{"formula": "FeCu4S4", "sg": "I-42m", "case": "+2% uniaxial strain along [001]", "xc": "DFT-PBEsol", "remark": "without LO-TO splitting", "highest Γ-point phonon frequency [1/cm]": 369}
{"formula": "ordered CdS0.5Te0.5", "sg": "P3m1", "xc": "PET-OMAD-S (machine-learned potential)", "atomic volume [Å^3/atom]": 29}
{"formula": "YPt5As", "sg": "P4/mmm", "xc": "DFT-PBEsol", "frequency of the lowest Γ-point optical mode (negative values denote imaginary frequencies) [1/cm]": 81.26, "ρ_ph(300 K) in the ab plane [micro-ohm cm]": 22.47, "phonon-limited resistivity along the c axis at 300 K [micro-ohm cm]": 16.59, "total EPC strength λ": 0.194, "300 K electron mean free path [nm]": 25.84}
{"formula": "MgLa2YN", "sg": "P4/mmm", "case": "on the lattice of MgLa2InN", "xc": "DFT-PBEsol", "mean nearest-neighbour distance [Å]": 2.592, "Y-site bond length averaged over the 12 nearest neighbours [Å]": 3.459}
{"formula": "HfTaV2Ge2", "sg": "P4mm", "xc": "DFT-HSE06", "computed band gap [eV]": 0.0}
{"formula": "NaAlSe2S", "sg": "Cm", "xc": "DFT-PBEsol", "remark": "doubtful: it relaxed to a cell whose proportions differ from the given one's by over 8%", "formation enthalpy [eV per atom]": -0.7}
{"formula": "AgYO2", "sg": "P63/mmc", "xc": "HSE06+BSE", "n_BSE(589 nm)": 2.326}
{"formula": "FeSi-type ruthenium monosilicide", "sg": "P213", "xc": "PBE0", "computed band gap [eV]": 1.4, "experimental value": "band gap = 0.26 eV (electrical transport)"}
{"formula": "1:2 ordered perovskite barium calcium tantalate", "xc": "GW (G0W0@r2SCAN)", "computed band gap [eV]": 5.1}
{"formula": "In2AlN3", "sg": "P-3m1", "case": "-1.6% biaxial strain in the (0001) plane", "xc": "DFT-r2SCAN", "atomic volume [Å^3/atom]": 11}
{"formula": "omega-titanium", "case": "+0.75% uniaxial strain along [0001]", "xc": "SCAN", "near-Fermi-level density of states (DOS, window half-width ≈ 0.2 eV) [states/eV per atom]": 0.862, "average v_F [10⁵ m/s]": 2.330, "energy relative to the unstrained structure [meV/atom]": 0.482, "uniaxial stress (tension positive) [GPa]": 1.886}
{"formula": "AuAl", "sg": "P4/nmm", "xc": "PET-OMAD-S (machine-learned potential)", "atomic volume [Å^3/atom]": 16}
{"formula": "Ba2Rh2Zn", "sg": "R-3m", "xc": "HSEsol", "remark": "doubtful", "near-Fermi-level density of states (DOS, window half-width ≈ 0.2 eV) [states/eV per atom]": 0.433}
{"formula": "AgCu2Sn2", "sg": "P-6m2", "case": "on the lattice of PdCu2Sn2", "xc": "DFT (LDA)", "computed band gap [eV]": 0.0}
{"formula": "beta-tellurium trioxide", "case": "+1.6% uniaxial strain along [0001], other dimensions held", "xc": "DD-PBE0", "computed band gap [eV]": 3.0, "experimental value": "unstrained TeO3 (R-3c): band gap = 3.1 eV (reanalysis of a published diffuse reflectance spectrum)"}
{"formula": "Ti3Pd5", "sg": "P4/mmm", "case": "-1.5% biaxial strain in the (001) plane", "xc": "MEAM (force field)", "remark": "without LO-TO splitting", "highest Γ-point phonon frequency [1/cm]": 261}
{"formula": "Ag2CuAl", "sg": "P4mm", "xc": "BLYP", "computed band gap [eV]": 0.0}
{"formula": "Sc3InO", "sg": "Pmmm", "xc": "DFT-PBEsol", "remark": "without LO-TO splitting", "highest Γ-point phonon frequency [1/cm]": 485}
{"formula": "Ta2W3Mo4", "sg": "P-3m1", "xc": "HISS", "computed band gap [eV]": 0.0}
{"formula": "Cs2CdSe2", "sg": "Ibam", "xc": "MACE-MPA-0 (machine-learned potential)", "formation enthalpy [eV per atom]": -1.0}
{"formula": "LiCa2PSe", "sg": "P4/mmm", "xc": "DFT-PBEsol", "bulk modulus B [GPa]": 40}
{"formula": "SnSi5", "sg": "P2/m", "xc": "DFT-PBEsol", "G_VRH [GPa]": 47.65, "Young's modulus E in the Hill approximation [GPa]": 119.5, "Hill-averaged Poisson ratio": 0.254, "empirical Vickers hardness estimate [GPa]": 7.196, "polycrystalline longitudinal sound velocity [km/s]": 6.659, "speed of sound (shear waves, polycrystal) [km/s]": 3.825}
{"formula": "FrCs3Br4", "sg": "Cmmm", "case": "-0.75% biaxial strain in the (010) plane", "xc": "DFT-HSE06", "computed band gap [eV]": 5.4}
{"formula": "IrPdO4", "sg": "Cmmm", "case": "+1.5% biaxial strain in the (001) plane", "xc": "DFT-HSE06", "remark": "without LO-TO splitting", "highest Γ-point phonon frequency [1/cm]": 726}
{"formula": "HRhSe2", "sg": "Pmn21", "xc": "r2SCAN+D3(BJ)", "frequency of the lowest Γ-point optical mode (negative values denote imaginary frequencies) [1/cm]": 55.04}
{"formula": "Ag3Cd2BiO6", "sg": "C2/m", "case": "-2% biaxial strain in the (010) plane", "xc": "HSE12", "atomic volume [Å^3/atom]": 15}
{"formula": "Co4Ni4AsP3", "sg": "I4mm", "case": "at 5 GPa", "xc": "PET-OMAD-S (machine-learned potential)", "frequency of the lowest Γ-point optical mode (negative values denote imaginary frequencies) [1/cm]": 67.57}
{"formula": "MgCd4S2Se3", "sg": "R3m", "case": "-1.5% uniaxial strain along [0001]", "xc": "r2SCAN+rVV10", "energy relative to the unstrained structure [meV/atom]": 1.175, "uniaxial stress (tension positive) [GPa]": -0.933}
{"formula": "NiIr2", "sg": "P-3m1", "case": "on the lattice of RuIr2", "xc": "DFT-HSE06", "computed band gap [eV]": 0.0}
{"formula": "KSrRhH6", "sg": "F-43m", "case": "+3% biaxial strain in the (110) plane", "xc": "PET-OMAD-S (machine-learned potential)", "energy relative to the unstrained structure [meV/atom]": 4.341, "⟨σ_∥⟩ (tension positive) [GPa]": 1.758}
{"formula": "BeO", "sg": "P42/mnm", "xc": "DFT-r2SCAN", "a-axis lattice constant [Å]": 4.612, "c [Å]": 2.686, "ρ [g cm⁻³]": 2.908, "mean nearest-neighbour distance [Å]": 1.614, "mean O–neighbor distance (4 nearest neighbors) [Å]": 1.644, "experimental value": "a = 4.75, c = 2.74 Å (β), density = 2.69 g/cm³ (rutile, high-temperature form, above about 2050 C)"}
{"formula": "AlBN2", "sg": "P-4m2", "case": "at 10 GPa", "xc": "DFT-PBEsol", "atomic volume [Å^3/atom]": 8}